r2SCAN+U predicts that Mg3WO5 [P-1] (no spin) has a volumetric mass density of 5.86 g/cm3.
In experiments on AlAsO4 (P3121), the volume is 13.68 Å³/atom (diffraction). r2SCAN predicts that AlAsO4 [I-4] has an average volume per atom of 16.3 Å³/atom.
r2SCAN gives Tl3ReO6 [P-1] a volumetric mass density of 7.76 g/cm3, an energy relative to competing phases of 77 meV per atom and a cohesive energy (E_coh) of 4.30 eV per atom.
r2SCAN predicts that CsCl-type LiAg [Pm-3m] has a B0 of 47 GPa.
Experiment gives ZnWO4 (P2/c) a volume of 11.07 Å³/atom (293 K, diffraction). r2SCAN gives ZnWO4 [P2/c] an average volume per atom of 11.0 Å³/atom.
r2SCAN+D4 gives BiAsO3 [Cc] a magnetic moment of 0.00 μ_B/atom.
r2SCAN+rVV10 gives the (210) surface of ZrSn2Se4 [Pbam] a surface energy σ of 0.21 J/m^2.
HSE06 predicts that Sr2Ca2Bi3PaO12 [P1] has a theoretical minimum direct energy gap of 1.58 eV, a volumetric mass density of 7.12 g/cm3 and an energy relative to competing phases of 48 meV per atom.
r2SCAN predicts that YAlB4 [Cmmm] has a magnetic moment of 0.00 μ_B/atom.
HSE06 gives Sr3NiO4 [Cmcm] a theoretical energy gap of 3.85 eV.
Meep, on r2SCAN with the gap of HSE06 gives GaNbO4 [I4_1md] a WGP ER (λ = 193 nm) of 32.8 dB and a wire-grid transmission for the passed polarisation at 193 nm of 26 %.
r2SCAN+rVV10 gives KBe4AlAsP3 [Imm2] an average volume per atom of 16.9 Å³/atom.
r2SCAN+rVV10 gives the (10-1) surface of Sn(C2H6)(HF)2F2·2H2O [P1] (remark: perhaps lowered by a distortion) a surface energy σ of 0.21 J/m^2.
r2SCANh gives Ga2SeS2 [Imm2] a theoretical energy gap of 1.74 eV.
r2SCAN gives V3SiC2 [P6_3/mmc] a B0 of 237 GPa.
When GaP (F-43m) is measured, the smallest direct gap is 2.9 eV (0 K). HSE06 predicts that 6H-GaP has a theoretical minimum direct energy gap of 2.38 eV.